{"compound": "defect chalcopyrite HgIn2Te4", "space_group": "I-4", "method": "strained cells' levels (r²SCAN, without spin-orbit coupling)", "electrons' deformation potential [eV]": 3.7}
{"compound": "InNb2Ta", "space_group": "Cmmm, No. 65", "method": "r2SCAN", "shear modulus [GPa]": 50, "Young's modulus [GPa]": 135}
{"compound": "Ir5Fe", "space_group": "Cmmm, No. 65", "method": "r2SCAN", "volume [Å³/atom]": 13.9}
{"compound": "sulvanite NbCu3Se4", "system": "(100)-oriented surface", "method": "r²SCAN+rVV10", "remark": "may be polar", "surface energy [J/m2]": 0.78}
{"compound": "PtGeSe", "space_group": "Pca21, No. 29", "method": "r2SCAN", "bulk modulus [GPa]": 134}
{"compound": "CdCaO2", "space_group": "Pmma, No. 51", "method": "HSE06", "remark": "without LO-TO splitting", "top optical phonon [cm-1]": 467}
{"compound": "V3BaO8", "space_group": "P21/m, No. 11", "method": "r2SCAN", "bulk modulus [GPa]": 73}
{"compound": "In2O3", "space_group": "Pnma, No. 62", "method": "r²SCAN+rVV10 with independent particles and HSE06's gap", "spread of the onset of absorption between polarisations [eV]": 0.17, "electronic permittivity by independent particles": 4.87, "limiting solar efficiency of a film 500 nm thick [%]": 18.3, "absorption coefficient at 589 nm [per μm]": 1.77, "experiment": "In2O3 (Ia-3): electronic permittivity = 4.5"}
{"compound": "orthorhombic FeTmO3", "method": "r2SCAN", "remark": "4f moments left out", "net moment [μB/atom]": 0.00}
{"compound": "CuHf4N3", "space_group": "R-3m", "method": "r²SCAN+rVV10", "shear modulus [GPa]": 120, "Young's modulus [GPa]": 304}
{"compound": "NaPO3", "space_group": "P21/c, No. 14", "method": "r2SCAN", "calculated band gap [eV]": 6.11}
{"compound": "NbTaC2", "space_group": "C2/m, No. 12", "method": "r2SCAN", "density [g/cm³]": 11.06, "energy above competing phases [meV/atom]": 18, "cohesive energy [eV/atom]": 8.07, "states at Fermi level [per eV per atom]": 0.34}
{"compound": "MgLiGe", "space_group": "F-43m, No. 216", "system": "spin-orbit: if heavy", "method": "anisotropic Eliashberg theory in r²SCAN", "superconducting temperature by anisotropic Eliashberg theory in r2SCAN, with any correction for spin-orbit coupling [K]": 0.9}
{"compound": "SrV2P2O8F2", "space_group": "P1, No. 1", "method": "r²SCAN+U", "remark": "the magnetic order is undecided", "net moment [μB/atom]": 0.27}
{"compound": "MgScAlO4", "space_group": "P2/m", "method": "r2SCAN", "shear modulus [GPa]": 88, "Young's modulus [GPa]": 226}
{"compound": "GaY3S6", "space_group": "Cmc21, No. 36", "method": "r²SCAN+rVV10", "shear modulus [GPa]": 34, "Young's modulus [GPa]": 87}
{"compound": "Ta2Te3", "space_group": "C2/m, No. 12", "method": "r²SCAN+rVV10", "spin polarisation of the current, negative for the minority spin [%]": 0.00, "root-mean-square Fermi velocity [10⁵ m/s]": 2.98, "lowest plasma frequency of any direction [eV]": 1.21, "resistivity times mean free path [10⁻¹⁶ Ω m²]": 54.8, "resistivity times mean free path, along the best axis [10⁻¹⁶ Ω m²]": 42.6, "resistivity times mean free path, along the worst axis [10⁻¹⁶ Ω m²]": 96.7}
{"compound": "kesterite ZnAg2GeS4", "space_group": "I-4, No. 82", "method": "G0W0@r²SCAN (with r²SCAN's spin-orbit coupling added)", "calculated excess of the least direct gap over the band gap by G0W0 with spin-orbit coupling [eV]": 0.00}
{"compound": "InScS3", "space_group": "R3c, No. 161", "method": "r²SCAN+rVV10", "density [g/cm³]": 3.94, "energy above competing phases [meV/atom]": 39, "cohesive energy [eV/atom]": 4.67}
{"compound": "ScCuS2", "space_group": "P3m1, No. 156", "method": "DD-r²SCANH with spin-orbit coupling", "calculated band gap [eV]": 1.77, "experiment": "band gap = 1.8 eV (optical absorption)"}
{"compound": "LaHS", "space_group": "P63/mmc, No. 194", "method": "r2SCAN", "density [g/cm³]": 5.24, "energy above competing phases [meV/atom]": -99, "cohesive energy [eV/atom]": 4.92}
{"compound": "orthorhombic perovskite GaNdO3", "system": "gap: HSE06, wavelength: 589, thickness: 500", "method": "r²SCAN with independent particles and HSE06's gap, at 589 nm", "remark": "4f levels left out", "refractive index at 589 nm, if that lies below the direct gap": 2.07, "birefringence at 589 nm, if that lies below the direct gap": 0.035}
{"compound": "RhAgRb2Br6", "space_group": "P-3m1, No. 164", "method": "r²SCAN+rVV10", "energy of formation [eV/atom]": -1.11}
{"compound": "BaInO3", "space_group": "Pm-3m", "method": "r²SCAN, with independent particles", "film's extinction coefficient k at 248 nm": 0.16, "film's refractive index n at 248 nm": 1.93}